Task: estimate the HSE06 result for Hf2FeCoAl8 (space group I4/mmm).
Answer: volume per atom 15.4 Å³ per atom

Task: estimate the HSE06 result for rhombohedral In3GaAs3Sb (space group R3m).
Answer: calculated minimum direct energy gap 0.310 eV and hole eff. mass (directional harmonic avg.) 0.062 m_0

Q: What does vdW-DF3-opt2 give for cubic BaSc2Mg intermetallic (space group Fm-3m)?
A: The lowest optical-branch frequency at the BZ center (negative for an imaginary mode) is 99.25 cm^-1.

Q: What does PBEsol0 give for rhombohedral thorium osmium hydride ThOsH6 (space group R-3m) (pressurized to 2 GPa)?
A: The volume per atom is 8.2 Å³ per atom.

Q: What does PET-MAD-S 1.6 (machine-learned potential) give for NbRuAs (space group F-43m)?
A: The VRH shear modulus G is 62.96 GPa, the Hill-averaged Young's modulus is 168.4 GPa, the C11 is 243.7 GPa, the C12 is 136.6 GPa, the C44 is 70.14 GPa and the Hill-averaged Poisson ratio is 0.337.

Q: What does PET-MAD-S 1.6 (machine-learned potential) give for Cu3Au-type Ni3Sn (+1.5% equibiaxial strain in (001))?
A: The volume per atom is 12.7 Å³ per atom.
Experiment gives unstrained Ni3Sn (Pm-3m) a volume of 13.03 Å³/atom (diffraction).

Task: estimate the r2SCAN result for Sc2PbHfO6 (space group R3) (on the lattice of Sc2PbTiO6).
Answer: average nearest-neighbor distance ⟨d_NN⟩ 2.071 Å and average nearest-neighbor distance at the 6-coordinate Hf site 2.088 Å

Q: What does PET-OMat-S (machine-learned potential) give for tetragonal HfIr2Ga intermetallic (space group I4/mmm)?
A: The volume per atom is 15.9 Å³ per atom.

Q: What does HSE03 give for monoclinic Zn3CdO2S2 (space group C2)?
A: The volume per atom is 16.6 Å³ per atom.

Q: What does PBEsol give for Zr4Ge2CN (space group P-3m1) (on the lattice of Zr4Sn2CN)?
A: The density of states N(E) averaged over approximately E_F ± 0.2 eV is 0.393 states/eV per atom.

Q: What does PBEsol give for Hg3Ga3Sb2AsTe3 (space group Cm) (remark: doubtful: it relaxed to a cell whose proportions differ from the given one's by over 8%)?
A: The calculated bandgap is 0.00 eV.

Q: What does PBEsol give for monoclinic Mg3ZnS2Te2 (space group C2)?
A: The v_L (polycrystal) is 4.452 km/s, the aggregate shear-wave velocity V_S is 2.150 km/s and the Θ_D (elastic) is 241.9 K.

Q: What does GW (G₀W₀@PBEsol) give for tetragonal ZrO2?
A: The calculated minimum direct energy gap is 5.794 eV.
Measurements on ZrO2 (tetragonal, P42/nmc) find a smallest direct gap of 5.87 eV (film, nanostructure, 5 nm layers in Al2O3 nanolaminate, Al2O3 absorption subtracted, optical transmission and reflection).

Q: What does HSE06+D3(BJ) give for trigonal SnPt2S4Se2 (space group P3m1) (under uniaxial strain of +1.5% in the [1-100] direction)?
A: The calculated minimum direct energy gap is 1.441 eV, the strain energy is 2.173 meV atom⁻¹ and the σ (uniaxial, tension positive) is 2.407 GPa.

Task: estimate the PBEsol result for Hg3SSe2 (space group C2/c).
Answer: lowest optical-branch frequency at the BZ center (negative for an imaginary mode) -44.56 cm^-1

Task: estimate the HSE06 result for Sc3CoNiPt (space group I4/mmm).
Answer: magnetic moment per atom 0.20 μB per atom

Task: estimate the LDA result for C54 TiGe2.
Answer: lowest optical-branch frequency at the BZ center (negative for an imaginary mode) 92.80 cm^-1

Task: estimate the HSE06 result for Ba2PtO4 (space group Pbam).
Answer: calculated bandgap 2.32 eV

Q: What does PET-OMat-S (machine-learned potential) give for orthorhombic yttrium nickel tin germanide Y2Ni8SnGe (space group Immm)?
A: The volume per atom is 14.6 Å³ per atom.

Q: What does optB88-vdW give for rocksalt HfN?
A: The density of states N(E) averaged over approximately E_F ± 0.4 eV is 0.303 states/eV per atom and the Γ-point frequency of the computational cell's topmost phonon branch is 494.6 cm^-1.

Task: estimate the PBEsol result for tetragonal Sr2OTe (space group P4/nmm).
Answer: lowest optical-branch frequency at the BZ center (negative for an imaginary mode) 47.72 cm^-1, average κ_L at room temperature 3.944 W m⁻¹ K⁻¹, lattice thermal conductivity perpendicular to the c axis at room temperature 4.465 W m⁻¹ K⁻¹, lattice thermal conductivity parallel to c (300 K) 2.902 W m⁻¹ K⁻¹ and directionally averaged lattice thermal conductivity at room temperature without isotope scattering 3.992 W m⁻¹ K⁻¹

Task: estimate the PET-MAD-S 1.6 (machine-learned potential) result for orthorhombic In6AsSb5 (space group Pmm2).
Answer: lowest optical-branch frequency at the BZ center (negative for an imaginary mode) 33.02 cm^-1, average κ_L at room temperature 9.880 W m⁻¹ K⁻¹ and directionally averaged lattice thermal conductivity at room temperature without isotope scattering 9.914 W m⁻¹ K⁻¹

Q: What does r2SCAN give for cubic lead iron tungsten oxide Pb2FeWO6 (space group Fm-3m) (in the unit cell of Ba2FeWO6)?
A: The lowest optical-branch frequency at the BZ center (negative for an imaginary mode) is -111.2 cm^-1.

Task: estimate the r2SCAN result for β-SrBr2.
Answer: VRH shear modulus G 11.25 GPa, Hill-averaged Young's modulus 30.11 GPa, C11 63.49 GPa, C12 14.70 GPa, C44 6.30 GPa and Γ-point frequency of the computational cell's topmost phonon branch 136.6 cm^-1

Task: estimate the PBEsol result for tetragonal hafnium nickel silicide HfNi2Si2 (space group I4/mmm) (under uniaxial strain of -2% in the [001] direction).
Answer: density of states N(E) averaged over approximately E_F ± 0.2 eV 0.490 states/eV per atom, intraband plasma frequency ω_p (isotropic average) 5.497 eV, free-carrier plasma energy in the ab plane 4.861 eV, free-carrier plasma energy in the c direction 6.586 eV, direction-averaged ρλ 9.539 10⁻¹⁶ Ω m² and ρλ figure of merit for basal-plane transport 11.42 10⁻¹⁶ Ω m²

Q: What does r2SCAN give for Ti2VMoC4 (space group P2/m)?
A: The λ_ep is 0.688 and the electron MFP at room temperature is 3.283 nm.

Task: estimate the optPBE-vdW result for tetragonal NiBiIn4 intermetallic (space group P4/mmm).
Answer: calculated bandgap 0.00 eV

Task: estimate the PET-OMat-S (machine-learned potential) result for trigonal chromium titanium tungsten nitride CrTiWN3 (space group P3m1).
Answer: VRH shear modulus G 131.9 GPa, Hill-averaged Young's modulus 333.8 GPa, C11 488.2 GPa, C12 113.5 GPa, C13 86.82 GPa and C33 584.5 GPa

Q: What does vdW-DF give for hexagonal InGaSSe (space group P6_3mc) (remark: without LO-TO splitting)?
A: The highest optical phonon frequency at Γ is 279 cm^-1.

Task: estimate the PBEsol result for monoclinic Eu4Pt intermetallic (space group P2/m).
Answer: volume per atom 35.5 Å³ per atom

Q: What does r2SCAN give for trigonal francium rubidium silver telluride FrRbAg2Te2 (space group P-3m1)?
A: The volume per atom is 36.8 Å³ per atom.

Task: estimate the MACE-MPA-0 (machine-learned potential) result for tetragonal Mg3Ti4Al intermetallic (space group P4/mmm) (remark: doubtful: it relaxed to a cell whose proportions differ from the given one's by over 8%; without LO-TO splitting).
Answer: highest optical phonon frequency at Γ 294 cm^-1